DFT results

When SrTiSi2 in #26 (under 2 GPa) is calculated with PBE, the density of states within about 0.2 eV of the Fermi level is 0.834 states/eV per atom. We ran LDA on InNbS4 in #166 (under 10 GPa) (remark: doubtful) and found that its density of states within about 0.2 eV of the Fermi level is 0.496 states/eV per atom. We ran SCAN on rock-salt ScS in Fm-3m and found that its density of states within about 0.2 eV of the Fermi level is 0.513 states/eV per atom and its mean Fermi velocity is 7.543 10⁵ m/s. We ran WC on ScAs in #194 (NiAs-type input structure) and found that its density of states within about 0.2 eV of the Fermi level is 0.187 states/eV per atom. We ran WC on CoAg3 in #25 and found that its density of states within about 0.2 eV of the Fermi level is 0.975 states/eV per atom, its mean Fermi velocity is 2.623 10⁵ m/s, its spin polarisation near the Fermi level is -71.23 % and its largest spin moment on one atom is 1.693 μB. We ran SCAN on HfZrTiN3 in #156 (+1% (0001) biaxial strain) and found that its density of states within about 0.2 eV of the Fermi level is 0.336 states/eV per atom. We ran AM05 on TlBiS2 in #194 (cell parameters taken from TlInS2) and found that its density of states within about 0.2 eV of the Fermi level is 0.032 states/eV per atom. When CuSbTe2 in #115 is calculated with r2SCAN+D3(BJ), the density of states within about 0.2 eV of the Fermi level is 0.169 states/eV per atom. We ran LDA on Li2AgSn in #225 and found that its density of states within about 0.2 eV of the Fermi level is 0.271 states/eV per atom, its mean Fermi velocity is 11.14 10⁵ m/s, its shear modulus (Hill average) is 22.67 GPa, its Young's modulus (Hill average) is 59.83 GPa, its elastic constant C11 is 62.75 GPa and its elastic constant C12 is 51.49 GPa. When CaCo2P2 in I4/mmm is calculated with PBE+D2, the density of states within about 0.2 eV of the Fermi level is 0.566 states/eV per atom, the spin polarisation near the Fermi level is 29.54 % and the largest spin moment on one atom is 0.543 μB. Measurements on it find an ordered moment of 0.32 μB (collapsed tetragonal, powder, for Co, neutron diffraction). We ran PBEsol on hexagonal close-packed Y and found that its density of states within about 0.2 eV of the Fermi level is 1.875 states/eV per atom, its mean Fermi velocity is 3.008 10⁵ m/s, its Drude plasma energy (mean over directions) is 4.184 eV, its Drude plasma energy (in the basal plane) is 3.523 eV, its Drude plasma energy (along c) is 5.264 eV and its resistivity times mean free path, ρλ (mean over directions) is 9.797 10⁻¹⁶ Ω m². We ran SCAN on NbW2CN2 in #187 and found that its density of states within about 0.2 eV of the Fermi level is 0.280 states/eV per atom. When HfMoS5 in Pm is calculated with MS2, the density of states within about 0.2 eV of the Fermi level is 0.366 states/eV per atom. We ran optB88-vdW on fluorite-type PtGa2 in #225 and found that its density of states within about 0.2 eV of the Fermi level is 0.451 states/eV per atom and its mean Fermi velocity is 9.245 10⁵ m/s. When Ti2GeO in #65 is calculated with PBE+U, the density of states within about 0.2 eV of the Fermi level is 0.393 states/eV per atom and the mean Fermi velocity is 3.404 10⁵ m/s. When TiCuAl2 in Imm2 (+4.5% uniaxial strain along [010]) is calculated with r2SCAN, the density of states within about 0.2 eV of the Fermi level is 0.774 states/eV per atom and the mean Fermi velocity is 3.720 10⁵ m/s. We ran PBE on a sheet of ReSSe and found that its density of states within about 0.2 eV of the Fermi level is 0.770 states/eV per atom and its mean in-plane Young's modulus of the sheet is 76.53 N/m. When L12 ScPt3 is calculated with PBEsol, the density of states within about 0.2 eV of the Fermi level is 0.675 states/eV per atom and the mean Fermi velocity is 3.906 10⁵ m/s. When Cd2FeClBr5 in #156 (-2.25% (0001) biaxial strain) is calculated with LDA, the density of states within about 0.2 eV of the Fermi level is 0.554 states/eV per atom, the spin polarisation near the Fermi level is -100 % and the largest spin moment on one atom is 3.348 μB. When SrCd3Se4 in #221 is calculated with PBE (remark: doubtful), the density of states within about 0.2 eV of the Fermi level is 0.139 states/eV per atom. When W2Mo3 in #12 (uniaxially strained by +1.5% along [100], zero transverse strain) is calculated with PBE, the density of states within about 0.2 eV of the Fermi level is 0.551 states/eV per atom. When AgCoO2 in #123 (under 4 GPa) is calculated with SCAN (remark: not the ground state), the density of states within about 0.2 eV of the Fermi level is 0.364 states/eV per atom, the mean Fermi velocity is 5.438 10⁵ m/s, the spin polarisation near the Fermi level is -20.64 % and the largest spin moment on one atom is 2.675 μB. When Ag2PbSnS4 in #12 (uniaxially strained by +1.6% along [100], zero transverse strain) is calculated with PBE+D3, the density of states within about 0.2 eV of the Fermi level is 0.221 states/eV per atom. We ran revTPSS on HfWCSi in #160 and found that its density of states within about 0.2 eV of the Fermi level is 0.418 states/eV per atom and its mean Fermi velocity is 3.896 10⁵ m/s. We ran PBE on MnCoPtNi in Pmmm (+3% biaxial strain in the (001) plane, other dimensions held) and found that its density of states within about 0.2 eV of the Fermi level is 1.217 states/eV per atom, its mean Fermi velocity is 2.665 10⁵ m/s, its spin polarisation near the Fermi level is -9.19 % and its largest spin moment on one atom is 3.237 μB. When Se in #51 (+1.2% (100) biaxial strain) is calculated with LDA, the density of states within about 0.2 eV of the Fermi level is 0.472 states/eV per atom, the energy relative to the unstrained cell is 1.965 meV/atom and the mean in-plane stress, positive in tension is 1.333 GPa. When Si7C3 in #160 is calculated with GFN1-xTB (tight binding) (remark: doubtful: it relaxed to a cell whose proportions differ from the given one's by over 8%), the density of states within about 0.2 eV of the Fermi level is 0.115 states/eV per atom, the shear modulus (Hill average) is 70.60 GPa, the Young's modulus (Hill average) is 179.2 GPa, the elastic constant C11 is 218.0 GPa, the elastic constant C12 is 62.32 GPa and the elastic constant C13 is 80.05 GPa. We ran r2SCAN on PbSi3C2Ge2 in Cmm2 and found that its density of states within about 0.2 eV of the Fermi level is 0.256 states/eV per atom. When La2Au4CdGe in #166 is calculated with LDA, the density of states within about 0.2 eV of the Fermi level is 0.471 states/eV per atom. When ScCd3C in #221 is calculated with SCAN, the density of states within about 0.2 eV of the Fermi level is 0.415 states/eV per atom. We ran r2SCAN on HfTi3C2N2 in #25 (uniaxially strained by +3% along [010], zero transverse strain) and found that its density of states within about 0.2 eV of the Fermi level is 0.280 states/eV per atom. When Pb2CGe in P-4m2 (+2.25% shear strain between [001] and [100]) is calculated with r2SCAN, the density of states within about 0.2 eV of the Fermi level is 0.309 states/eV per atom.